## ZnTl$_2$GeS$_4$ [I$\bar{4}$2m], on the lattice of Tl2CdGeS4
PBEsol results
minimum optical phonon frequency ω$_{min}$ at the Γ point (imaginary modes negative): 11.21 cm⁻¹

## CuYTeS [Cm]
HSE06 results
computed band-gap energy: 1.57 eV

## ZnAg$_2$SiS$_2$Se$_2$ [Fmm2]
r2SCAN results
computed band-gap energy: 0.99 eV

## Zr2PdAu3 [P4mm]
MACE-MPA-0 (machine-learned potential) results
bulk modulus B: 150 GPa

## Pt$_2$RhTa [P4/mmm]
SevenNet-l3i5 (machine-learned potential) results
volume per atom: 15.6 Å³ per atom

## Ni$_2$Sc$_2$Ge [Immm], +1% biaxial strain in the (010) plane
PBEsol+DMFT results
computed band-gap energy: 0.00 eV

## 2H-TaSe2 [P63/mmc]
rev-vdW-DF2 results
volume per atom: 22.6 Å³ per atom
experiment: volume = 21.58 Å³/atom (diffraction)

## Ca2ZnNi2 [C2/m]
r2SCAN+rVV10 results
computed band-gap energy: 0.00 eV

## Al$_3$GaAs$_2$Sb$_2$ [Cm]
PBEsol+D3(BJ) results
electron effective mass m*: 0.11 m0

## PbAuAgO$_2$ [C2/c]
PBEsol results
electron effective mass m*: 0.42 m0

## Ni7Ge [Fm-3m]
r2SCAN+rVV10 results
ΔH$_f$: -0.11 eV per atom

## GaIn$_3$P$_3$Sb [Pm]
PBEsol results
Hill shear modulus: 30.13 GPa
Young's modulus (Voigt–Reuss–Hill average): 77.56 GPa
Hill-averaged Poisson ratio: 0.287
Vickers hardness (empirical model): 4.550 GPa
polycrystalline longitudinal sound velocity: 4.495 km/s
isotropic aggregate V$_S$: 2.457 km/s

## HgInAlTe4 [I-4]
PET-MAD-S 1.6 (machine-learned potential) results
volume per atom: 34.9 Å³ per atom

## NiF3 [Pm-3m], on the lattice of TiF3
MS1 results
computed band-gap energy: 0.00 eV

## zinc blende aluminum nitride
r2SCAN results
remark: without LO-TO splitting
highest-frequency Γ mode without LO–TO splitting: 667 cm⁻¹
experiment: AlN (F-43m): highest zone-centre phonon = 646 cm⁻¹ (film, infrared spectroscopic ellipsometry)

## BiSnCaBa [Pmmm]
r2SCAN+SOC results
remark: doubtful: it includes the strain energy of another functional's geometry
alloy formation enthalpy from the P4/mmm parent compounds Ca$_2$SnBi and Ba$_2$SnBi: 60.03 meV atom⁻¹